First-principles data

At the r²SCAN level, LaGaAsBi in C2221 shows a density of 7.650 g/cm³, a mean distance to the nearest neighbour of 2.877 Å, a lattice constant a of 4.310 Å, a lattice constant b of 22.91 Å, a lattice constant c of 4.331 Å and a mean distance from the As site to its 2 nearest neighbours of 2.614 Å.

According to LDA, Ni7Si in Fm-3m, no. 225 (+2.4% strain applied along the [111] axis) has a density of states within about 0.2 eV of the Fermi level of 1.417 states/eV per atom, a spin polarisation near the Fermi level of -49.99 % and a largest spin moment on one atom of 0.454 μB.

According to LDA, tolbachite (CuCl2) has a volume of 19.5 Å³/atom. When CuCl2 (C2/m) is measured, the volume is 21.92 Å³/atom (diffraction).

According to LDA, 1T-ZrTe2 in P-3m1, no. 164 (+1.6% strain along [1-100], no Poisson relaxation) has a density of states within about 0.2 eV of the Fermi level of 0.323 states/eV per atom and a mean Fermi velocity of 4.116 10⁵ m/s.

According to HSE, Mn3Ga in Pmm2, no. 25 has a volume of 16.7 Å³/atom.

According to B3LYP, Pb2SiTeSe3 in P21/m, no. 11 has a theoretical smallest direct gap of 2.053 eV.

At the GGA-PBEsol level, FePt6Ni in P4/mmm, no. 123 shows a net moment of 0.18 μB/atom.

At the r²SCAN level, Fr3KBr4 in Cmmm, no. 65 (remark: doubtful) shows a hole mass (harmonic mean over directions) of 1.437 m_e.